* Nb3Cr2Mo4 (P-3m1): HSE06 hybrid DFT average volume per atom 15.2 Å³ per atom
* NbPdNO (P4/nmm, no. 129): HSE06 hybrid DFT average volume per atom 10.6 Å³ per atom
* LaCe2Sn3Bi6 (C2/m, no. 12), +3% uniaxial strain parallel to [010]: r2SCAN meta-GGA average volume per atom 29.5 Å³ per atom
* CsNa2As (R3m, no. 160): MACE-MPA-0 (machine-learned potential) average volume per atom 37.2 Å³ per atom
* VNi7 (Fm-3m, no. 225), +1% isotropic strain within the (001) plane: MEAM (force field) average volume per atom 11.7 Å³ per atom
* Ba2HfO4 (I4/mmm, no. 139), +0.5% isotropic strain within the (110) plane: MACE-MPA-0 (machine-learned potential) average volume per atom 17.3 Å³ per atom
* C6Cl4O2 (P21/c, no. 14), at 3 GPa: r2SCAN+D3(BJ) average volume per atom 14.4 Å³ per atom; vs measured: C6Cl4O2 (P21/c) at ambient pressure: volume 17.01 Å³/atom (100 K, diffraction)
* RuCo2Si4 (R-3m, no. 166): GFN1-xTB (tight binding) average volume per atom 14.3 Å³ per atom
* BaAuSn3 (I4mm), -3% biaxial strain in the (001) plane: MACE-MPA-0 (machine-learned potential) average volume per atom 29.3 Å³ per atom; vs measured: unstrained BaAuSn3 (I4mm): volume 27.75 Å³/atom (293 K, diffraction)
* FeCo3B4 (Pmm2, no. 25): DFT-LDA average volume per atom 7.4 Å³ per atom
* Bi8Te3 (R-3m, no. 166), at 2 GPa: GFN1-xTB (tight binding) average volume per atom 31.5 Å³ per atom
* Gd2YMn4Sn4 (Immm): DFT (PBEsol) (remark: not the ground state) average volume per atom 20.9 Å³ per atom
* Ti4Au3 (I4/mmm, no. 139): r2SCAN meta-GGA average volume per atom 16.9 Å³ per atom
* HgIn4As4S (R3m, no. 160): DFT (PBEsol) average volume per atom 27.8 Å³ per atom
* stannite copper cadmium germanium selenide (I-42m, no. 121), +2% isotropic strain within the (001) plane: PET-OMat-S (machine-learned potential) average volume per atom 24.1 Å³ per atom
* La2P (I4/mmm, no. 139), -0.75% isotropic strain within the (001) plane: DFT (PBEsol) average volume per atom 25.8 Å³ per atom